Simulation summary

| compound | space group | system | method | atomic volume [Å³/atom] | measured |
|---|---|---|---|---|---|
| orthorhombic tin monoxide (SnO) | Pmn2_1, No. 31 | - | PET-MAD-S 1.6+D3(BJ) (machine-learned potential) | 19.3 | SnO (P4/nmm): volume = 18.13 Å³/atom (296 K, diffraction) |
| InGa4P2Sb3 | R3m | -1.5% biaxial strain in the (0001) plane | PET-OMat-S (machine-learned potential) | 26.8 | - |
| calcite-type vanadium borate | - | - | DFT-PBEsol | 8.8 | volume = 8.64 Å³/atom (diffraction) |
| monoclinic PtVGeSi | Pm, No. 6 | - | PET-OMat-S (machine-learned potential) | 15.3 | - |
| cristobalite-type aluminum phosphate | I-4, No. 82 | - | DFT-PBE | 16.1 | AlPO4 (P3121): volume = 12.86 Å³/atom (diffraction) |
| tetragonal ordered Hf0.5Zr0.5O2 | P4/mmm, No. 123 | - | PET-OMat-S (machine-learned potential) | 11.0 | - |
| periclase (magnesium oxide) | - | +3% biaxial strain in the (001) plane | rigid-ion Morse (force field) | 9.9 | unstrained MgO (Fm-3m): volume = 9.34 Å³/atom (diffraction) |
| AgScSe2 | I41/amd | -1% uniaxial strain along [110] | MACE-MPA-0 (machine-learned potential) | 22.7 | - |